Computed values

Crystal & Space group & Case & Method & Remark & Result & measured \\
\hline
tetragonal C5H12S4 & I-4 & - & SCAN & doubtful & hole mass (harmonic mean over directions) 3.323 m_e & - \\
orthorhombic AgCuS4Sb2 & Pmn21 & - & DFT (PBEsol) & - & volume 21.2 Å³ per atom & - \\
triclinic C14H16Cl2N2O6 & P-1 & - & r2SCAN+D3(BJ) & - & lattice constant a 4.932 Å; lattice constant b 7.194 Å; lattice constant c 11.75 Å; density 1.673 g/cm³; mean distance to the nearest neighbour 1.161 Å; shortest distance from N to its first shell of neighbours 1.019 Å & a = 4.966, b = 7.477, c = 11.845 Å (single crystal, 180 K, single-crystal X-ray diffraction, on the paper's own axes) \\
monoclinic AsB2Sb & Cm & uniaxial [100] strain of +2% & hybrid DFT (HSE06) & - & theoretical band gap 1.20 eV & - \\
orthorhombic Co3Pd & Pmmn & - & HSEsol & - & density of states within about 0.2 eV of the Fermi level 0.296 states/eV per atom; spin polarisation near the Fermi level -40.49 %; largest spin moment on one atom 2.217 μB & - \\
Ba2BiTaO6 & R-3 & - & DFT (PBEsol) & - & lattice constant a 6.075 Å; lattice constant c 14.59 Å; density 8.125 g/cm³; mean distance to the nearest neighbour 2.165 Å; shortest distance from Ta to its first shell of neighbours 1.995 Å; longest distance from Ta to its first shell of neighbours 1.995 Å & - \\
tetragonal Cu2GeMnS4 & I-42m & - & rVV10 & - & magnetic moment 0.62 μB per atom & - \\
tetragonal O5PV & P4/nmm & initial space group P4/n & BEEF-vdW & - & elastic Debye temperature 455.0 K & - \\
rhombohedral AsHSr & R3m & (0001) biaxial strain, ε_∥ = +1.5%, ε_⊥ = 0 & r2SCAN+rVV10 & - & onset of strong absorption (10 per μm) 2.192 eV; reflectance at 589 nm 29.17 %; refractive index at 589 nm 3.322; extinction coefficient at 589 nm 0.280; refractive index at 193 nm 1.782; extinction coefficient at 193 nm 1.850 & - \\
monoclinic AlBa4InSb2Sn2 & Pm & same cell size and shape as Ba4AlInSn2As2 & TASK & - & theoretical band gap 0.00 eV & - \\
MgAl2GeO6 & R-3 & - & DFT (PBEsol) & - & refractive index at 193 nm 1.984; extinction coefficient at 193 nm 0.408; long-wavelength refractive index (mean over directions) 1.783; birefringence (extraordinary less ordinary index) -0.154 & - \\
cubic MoOsTa2 & Fm-3m & +3% (111) biaxial strain & BEEF-vdW & - & volume 17.1 Å³ per atom & - \\
trigonal Se2Te4W3 & P3m1 & uniaxial [1-100] strain of -1.6% & SCAN & - & theoretical band gap 0.42 eV & - \\
Ba7Y3O2 & Cmmm & - & hybrid DFT (HSE06) & - & theoretical band gap 0.00 eV & - \\
rhombohedral CdMgS4Zn2 & R3m & -1.5% (0001) biaxial strain & DFT (PBEsol) & - & volume 21.0 Å³ per atom & - \\
trigonal InO3Sn & P-31m & - & DFT (r2SCAN) & - & elastic Debye temperature 310.6 K & - \\
trigonal Au2Pt7 & P-31m & same cell size and shape as Ru2Pt7 & r2SCAN+SOC & - & density of states within about 0.2 eV of the Fermi level 1.110 states/eV per atom & - \\
Cr4AgZnSe8 & F-43m & - & PET-OMat-S (machine-learned potential) & without LO-TO splitting & highest zone-center phonon 283 cm⁻¹ & - \\
tetragonal Ag2CuPbSe4 & I-4 & - & DFT (r2SCAN) & - & formation energy -0.20 eV per atom & - \\
tetragonal Fe2Ge2U & I4/mmm & uniaxial [001] strain of +1% & DFT (PBEsol) & doubtful & density of states within about 0.2 eV of the Fermi level 1.352 states/eV per atom & - \\
NiCu2Sn4 & R-3m & -4.5% biaxial strain in the (0001) plane & DFT (r2SCAN) & - & strain normal to the (0001) plane 5.001 % & - \\
tetragonal AgAu9In2 & I4/mmm & I4/mmm-ordered, unlike-pair fraction 67% & SevenNet-0 (machine-learned potential) & - & transverse speed of sound in a polycrystal 0.490 km/s; elastic Debye temperature 62.86 K & - \\
Pb2FeMoO6 & Fm-3m & - & LAK & doubtful: it includes the strain energy of another functional's geometry & formation energy -1.83 eV per atom & - \\
chalcopyrite LiInSe2 & I-42d & - & PET-MAD-S 1.6+D3(BJ) (machine-learned potential) & - & volume 25.7 Å³ per atom & - \\
8H-ZnS & P63mc & +2.4% biaxial strain in the (11-20) plane & DFT (r2SCAN) & - & volume 20.1 Å³ per atom & unstrained ZnS (8-layer polytype, P63mc): volume = 19.71 Å³/atom (diffraction) \\
tetragonal InSc3Zn2 & P4/mmm & - & hybrid DFT (HSE06) & doubtful: it includes the strain energy of another functional's geometry & formation energy -0.44 eV per atom & - \\
hexagonal PtRhRu6 & P-6m2 & same cell size and shape as RhCo6Pt & DFT (PBEsol) & - & elastic constant C33 1249 GPa; elastic constant C44 242.3 GPa; Poisson's ratio (Hill average) 0.309; longitudinal speed of sound in a polycrystal 8.165 km/s; transverse speed of sound in a polycrystal 4.290 km/s; elastic Debye temperature 632.5 K & - \\
monoclinic HfTe6VZr & Cm & ferromagnetic (110) sheets with alternating magnetization & rVV10 & - & volume 29.8 Å³ per atom & - \\
hexagonal MoS4Se2Ta2 & P-6m2 & +3% (0001) biaxial strain & TM & - & density of states within about 0.2 eV of the Fermi level 0.609 states/eV per atom & - \\
orthorhombic Ge2N2O & Cmc21 & uniaxial [010] strain of +2% & DFT (LDA) & - & electron effective mass 0.32 electron masses & - \\
ZrSnPtS6 & P3m1 & +1% biaxial strain in the (0001) plane & revTPSS & - & electron effective mass 0.60 electron masses & - \\
rhombohedral Br6CsTc & R-3m & same cell size and shape as CsTcCl6 & DFT (r2SCAN) & - & mean distance to the nearest neighbour 2.599 Å; mean distance from the Br site to its first shell of neighbours 2.436 Å & - \\